Simulation summary

InSc2YN4 (space group P4mm, No. 99), -0.75% isotropic strain within the (001) plane | PET-MAD-S 1.6 (machine-learned potential) (remark: without LO-TO splitting) | highest zone-center phonon frequency: 599 cm⁻¹
Ti2Hf2N3 (space group R3m, No. 160) | PET-OMat-S (machine-learned potential) | volume: 12 Å³ per atom
NbZr (space group P21/m, No. 11) | DFT (PBE) | density of states within about 0.2 eV of the Fermi level: 1.502 states/eV per atom | mean Fermi velocity: 2.966 10⁵ m/s
spinel cadmium indate, uniaxial strain ∥ [110]: +0.5% | DFT (PBE) | volume: 15 Å³ per atom [measured: unstrained CdIn2O4 (Fd-3m): volume 13.75 Å³/atom (diffraction)]
CaCo9Cd2 (space group P4/mbm) | DFT (PBE) | volume: 14 Å³ per atom
germanium(IV) sulfide (GeS2), nanosheet, uniaxial strain of +3% in the sheet plane, transverse to the shortest primitive vector, no Poisson relaxation | vdW-DF-cx | ionization potential: 5.3 eV
GaIn2P3 (space group P3m1, No. 156) | hybrid DFT (HSE06) | computed smallest direct gap: 1.431 eV
GeSiP2 (space group R3m) | rev-vdW-DF2 | density: 2.893 g/cm³ | mean distance to the nearest neighbour: 2.294 Å | lattice constant a: 3.590 Å | lattice constant c: 25.10 Å | mean distance from the Ge site to its 3 nearest neighbours: 2.402 Å
MoSi2C3 (space group P3m1, No. 156) | PET-MAD-S 1.6 (machine-learned potential) | lowest optical phonon at the zone centre (negative if imaginary): 77.97 cm⁻¹
BiCuTe2 (space group R-3m, No. 166) | SevenNet-0 (machine-learned potential) | volume: 27 Å³ per atom
ordered Cd0.6Hg0.4S0.6Se0.4 (space group R3m, No. 160), -1% isotropic strain within the (0001) plane | DFT (PBE) | strain normal to the (0001) plane: 0.832 %
Sn3GeO8 (space group Immm) | rigid-ion Morse (force field) | volume: 11 Å³ per atom
NiPtRu2Ge4 (space group Pm, No. 6) | DFT (PBEsol) | formation energy: -0.3 eV per atom
Mn2NiAuSb2 (space group R3m) | vdW-DF-cx (remark: doubtful: it includes the strain energy of another functional's geometry) | formation energy: 0.1 eV per atom
PbNi2V2 (space group Pmc21, No. 26) | DFT (PBE) | largest spin moment on one atom: 1.190 μB
Ga2InAs3 (space group I-4m2, No. 119) | PBE+D3(BJ) | volume: 25 Å³ per atom